{"compound": "Fe3Ga", "space_group": "Immm", "system": "+1% uniaxial strain along [010]", "method": "PBEsol+SOC", "magnetic moment [μ_B/atom]": 1.73}
{"compound": "Na5CuO4", "space_group": "C2/m", "method": "PBEsol", "remark": "doubtful", "static k value": 9.1}
{"compound": "Ba2CaB2O6", "space_group": "C2/m", "method": "HSE06", "computed bandgap energy [eV]": 5.82}
{"compound": "Sc4ZrN4", "space_group": "I4/m", "method": "SevenNet-0 (machine-learned potential)", "elastic constant C44 [GPa]": 79.92, "Poisson's ratio ν_H in the Hill approximation": 0.293, "longitudinal sound velocity v_l (polycrystalline) [km s⁻¹]": 7.921, "transverse acoustic velocity v_T in polycrystalline form [km s⁻¹]": 4.285, "Debye temperature (elastic) [K]": 607.5}
{"compound": "MnGa2Se4", "space_group": "I-4", "system": "-3.6% biaxial strain in the (001) plane", "method": "v2-sregTM", "magnetic moment [μ_B/atom]": 0.71}
{"compound": "Ga2Te5", "space_group": "I4/m", "system": "-1.2% uniaxial strain along [001]", "method": "DD-r2SCANH+SOC", "computed smallest valence-to-conduction band gap at the same k-point [eV]": 1.652, "experiment": "Ga2Te5 (I4/m): smallest direct gap = 1.36 eV (film, optical absorption corrected for scattering)"}
{"compound": "B7P2As3Sb2", "space_group": "R3m", "system": "+3.6% biaxial strain in the (11-20) plane, other dimensions held", "method": "r2SCAN", "lowest Γ-point phonon frequency excluding acoustic modes (imaginary reported as negative) [cm-1]": 64.05}
{"compound": "Ti3Pd", "space_group": "Cmcm", "method": "HSE06", "N(E) within ~0.2 eV of E_F [states/eV per atom]": 0.665}